DFT results

According to r2SCAN meta-GGA, HfAs [#225] has a mass density of 10.70 g/cc, an atomization energy per atom of 5.67 eV atom⁻¹ and a total density of states (TDOS) at EF of 0.445 per eV per atom.

At the r2SCAN+rVV10 level, Al₂GeS [#122] shows a shear elastic modulus of 38 GPa and an elastic modulus of 96 GPa.

According to r2SCAN meta-GGA, LaRhPt2 [R-3m] has a shear elastic modulus of 55 GPa and an elastic modulus of 149 GPa.

At the r2SCAN meta-GGA level, Sn₆GeO₈ [#186] shows a depth of the hole polaron level of 0.87 eV and a stabilisation energy of the self-trapped hole relative to the delocalised hole of 0.308 eV.

At the r2SCAN meta-GGA level, Sc6Cu2In [Immm] shows a ΔEf of -0.27 eV atom⁻¹.

At the r2SCAN meta-GGA level, Nb₃Be₂B₄(401̄) [#12] shows a vacuum work function of 4.52 eV.

At the r2SCAN+U level, Mg7SnMo16O32 [I-42m] shows a ΔEf of -2.18 eV atom⁻¹.

According to r2SCAN meta-GGA, Ni₂CrSe₄(101) [#12] has an E_surf of 0.23 J/m².

At the r2SCAN meta-GGA level, BaMg₂Si₂O₇ [#63] shows an average volume per atom of 14.0 Å^3/atom. As measured, BaMg2Si2O7 (C2/c) has a volume of 13.19 Å³/atom (diffraction).

According to r2SCAN meta-GGA, LaMg₄In₂ [#136] has a ΔEf of -0.31 eV atom⁻¹.

At the r2SCAN+rVV10 level, BaAg₆Sn₂ [#123] shows a ΔEf of -0.20 eV atom⁻¹.

According to r2SCAN meta-GGA, DyNiSn(201) [#62] (NSP calculation) has an E_surf of 1.31 J/m².

According to HSEsol, Ag4ZrSe4 [I-42m] has a computed minimum direct energy gap of 2.29 eV, a bandgap calculated with spin–orbit coupling (SOC) of 1.78 eV, a mass density of 6.12 g/cc and a signed distance to the hull of all other phases (positive above) of 20 meV atom⁻¹.

At the RPA, on RPBE's structures level, La₂Rh₃Ga(101̄1) [#166] shows an E_ads(H) from the RPA of -0.67 eV.

At the r2SCAN+rVV10 level, CaCu₆Ge₂ [#139] shows a B0 of 111 GPa.

At the r2SCAN meta-GGA level, Ca₃HgN [#221] shows a B0 of 55 GPa.

According to HSE06 hybrid DFT, Ag₂InGaS₄ [#82] has a computed electronic band gap of 1.83 eV.

At the r2SCAN+rVV10 level, Ca₂Mg₂P₃ [#12] shows a B0 of 60 GPa.

At the r2SCAN meta-GGA level, the (11-2) surface of Ti4CO5 [C2/m] shows a vacuum work function of 3.50 eV.

According to r2SCAN+rVV10, Mg₂SnO₄ [#74] has a ΔEf of -2.49 eV atom⁻¹.

According to r2SCAN+U, SrNi₄O₈ [#166] has a B0 of 102 GPa.

At the r2SCAN meta-GGA level, Y₂Zr₂N₃ [#12] shows a crystal elongation from the Wulff construction of 1.18, a flatness of the equilibrium crystal habit of 1, a fractional area of the dominant set of symmetry-equivalent faces on the Wulff polyhedron of 67 %, an area-averaged γ of the equilibrium crystal shape (ECS) of 1.40 J/m², an energy of formation of a 5 nm nanocrystal of -1.477 eV atom⁻¹ and a sphericity (Wulff construction) of 0.83.

At the r2SCAN meta-GGA level, Tm₃Ru₂Ga₉ [#71] shows a ΔEf of -0.63 eV atom⁻¹.

According to r2SCAN meta-GGA, HfSiO4 [I41/amd] (no spin) has a ΔEf of -3.47 eV atom⁻¹. Measurements on HfSiO4 (I41/amd) find a formation enthalpy of -2050 kJ/mol (powder, 298 K, drop solution calorimetry).

At the the study of adsorption in HSE06+D4 (starting from r2SCAN's structures) level, Ca₂ZrO₄(010) [#55] shows a F adsorption energy (HSE06+D4) of 0.891 eV.

According to HSE06 hybrid DFT, Rb₂₄La₇ReSb₁₆O₄₈ [#8] has a computed electronic band gap of 1.44 eV.

According to r2SCAN meta-GGA, Nd₃P₂Te(101̄3) [#164] has a vacuum work function of 3.43 eV.

According to r2SCAN meta-GGA, CePt₃B(110) [#99] has an E_surf of 1.51 J/m².

According to r2SCAN+rVV10, BaCu₂GeS₄(101̄2) [#152] has an E_surf of 0.70 J/m².

At the r2SCAN meta-GGA level, Ba₃SnN [#194] shows an average volume per atom of 34.6 Å^3/atom.

According to r2SCAN meta-GGA, Ba2YIrO6 [Fm-3m] (species: H2) has an exothermicity of the H₂ uptake reaction of 1.82 eV per molecule and a first-step H₂ uptake by mass of 0.77 %.

At the r2SCAN meta-GGA level, Y₂ZrO₅ [#62] shows an average volume per atom of 13.6 Å^3/atom.